Simulation summary

formula  space group  system  functional  V/N [Å3/atom]  expt.
bcc tungsten  -  +2% (001) biaxial strain  PET-OMat-S (machine-learned potential)  16.6  unstrained W (Im-3m): volume = 15.85 Å³/atom (diffraction)
monoclinic VTi3Si2Ge2  Pm, #6  -  r²SCAN  14.9  -